## Y3ScP4 (Pm-3m)
HSE results
calculated band gap: 0.00 eV

## SrSnGe3 (R-3m)
r²SCAN+rVV10 results
calculated band gap: 0.00 eV

## AgCo2O4 (P2/m)
r²SCAN+U results
calculated band gap: 0.51 eV

## MgAlSb (P4/nmm)
r²SCAN+rVV10 results
calculated band gap: 0.00 eV

## CeScCdH7 (C2/m)
r²SCAN results
calculated band gap: 0.16 eV

## BiNbSe4 (P21/c)
r²SCAN+rVV10 results
calculated band gap: 0.63 eV

## CuAl2SbO6 (P-1)
r²SCAN+rVV10 results
calculated band gap: 1.33 eV

## V2O(PO4) (C2/c)
PBE0 results
calculated band gap: 1.93 eV
measured: band gap = 0.48 eV (thermal activation of resistivity)